Q: What does DFT-PBE give for face-centered cubic Sn?
A: The volume per atom is 28.0 Å³/atom.
Experiment gives Sn (I41/amd) a volume of 27.06 Å³/atom (298 K, diffraction).

Q: What does DFT (r2SCAN) give for InGa2Al2N5 (space group R3m)?
A: The conduction-band effective mass is 0.21 mₑ.

Q: What does DFT (r2SCAN) give for Si4GeSn3 (space group Cm) (+2.4% biaxial strain parallel to (001))?
A: The calculated band gap E_g is 0.00 eV.

Q: What does DFT-PBEsol give for IrTi2HfSi4 (space group Pm)?
A: The formation energy per atom is -0.70 eV atom⁻¹.